V₃Ta₂Hf₂C₇ (R3m), titanium replacing vanadium (Ti_{V}) (site 3 of 3), 16.7% Ti
functional: DFT (PBEsol)
density of electronic states g(E) within roughly 0.4 eV on either side of the Fermi level: 0.351 states/eV per atom

Lu₈O₈H₃F₅ (R3m)
functional: hybrid DFT (HSE06)
ΔHf: -3.4 eV/atom

PtTi₂Zr₃ (Cmmm)
functional: DFT (r2SCAN)
mean Zr–neighbor distance (14 nearest neighbors): 3.139 angstrom

ordered Hf₀.₅Ti₀.₅N (R-3m), carbon replacing nitrogen (C_{N}), 1 in 14
functional: hybrid DFT (HSE06)
substitutional energy: 1.1 eV

Ag₂Se (silver selenide) (Pnma), (010) surface plane, 9.6 Å film
functional: HISS+SOC
calculated Eg^dir: 1.825 eV
experiment: bulk Ag2Se (P212121): band gap 0.07 eV (approximate)

GaAlS₂Se (Cc)
functional: hybrid DFT (HSE06)
calculated band-gap energy: 3.6 eV

ordered Sb₂S₁.₅Te₁.₅ (P2/m), nanosheet, 1 layer
functional: rMS-RPBEl
remark: doubtful: it includes the strain energy of another functional's geometry
ΔHf: -0.1 eV/atom

kesterite-type ZnCu₂GeTe₄, indium replacing copper (In_{Cu}) (site 1 of 2), 1 in 10
functional: optB88-vdW
remark: doubtful: it includes the strain energy of another functional's geometry
substitutional energy: 0.0 eV

CaMnP2O7 (P-1), F substituting for O (site 7 of 7), 1 in 28
functional: DFT (PBEsol)
calculated maximum gap around the Fermi energy: 1.280 eV
calculated HOMO-LUMO energy gap ΔEHL: 0.476 eV

GaSc₆YN₈ (Pmm2)
functional: WC
calculated HOMO-LUMO energy gap ΔEHL: 0.109 eV

Zn₇MgS₅Te₃ (Cm)
functional: DFT-LDA
calculated maximum gap around the Fermi energy: 0.876 eV
calculated HOMO-LUMO energy gap ΔEHL: 0.876 eV

SnIn₉Au₅ (Cm), palladium replacing gold (Pd_{Au}) (site 1 of 5), 1 in 15
functional: DFT (PBEsol)
substitutional energy: -0.5 eV

ordered NbW₀.₅Mo₁.₅ (Cmmm), neutral niobium-on-tungsten antisite defect (Nb_{W}), 36-atom cell
functional: hybrid DFT (HSE06)
density of electronic states g(E) within roughly 0.4 eV on either side of the Fermi level: 0.461 states/eV per atom

BaGe3 (I4/mmm), Sr substituting for Ba (12-fold site), 1 in 8
functional: DFT (r2SCAN)
a: 7.776 angstrom
c-axis length: 12.85 angstrom
average bond length at the dopant site (12 nearest neighbors): 3.396 angstrom
change in average atomic volume: -0.738 %

In₂O₃ (indium oxide) (C2/m)
functional: r²SCAN+rVV10
remark: doubtful: it includes the strain energy of another functional's geometry
ΔHf: -1.8 eV/atom
experiment: In2O3 (Ia-3): formation enthalpy -925.8 kJ/mol (298 K, Kubaschewski thermochemical tables)

ordered GaP₀.₄Sb₀.₆ (Imm2), (100) surface plane, 4.1 Å film
functional: DFT (PBEsol)
surface energy: 0.5 J/m²